LuBS3 (Pna2_1) was studied in DFT-HSE06, where its computed Eg^dir equals 3.31 eV.
SrRh3Ga2 intermetallic (P6/mmm) was studied in DFT-r2SCAN, where its atomic volume equals 18 A^3/atom.
Within a learned potential, which relaxed it where DFT didn't, LiHgVO4 (I212121) is found to have a MLFF-relaxed volume of 12.67 A^3/atom, a MLIP formation energy of the MLIP-relaxed structure of -1.848 eV atom⁻¹ and an energy above hull after MLIP-only relaxation of 46 meV/atom.
Within DFT-HSE06, AgBiP2S6 (P-31c) is found to have a computed bandgap energy of 2.3 eV. Experimentally, AgBiP2S6 (P-1) has a band gap of 1.7 eV (powder, 295 K, diffuse reflectance).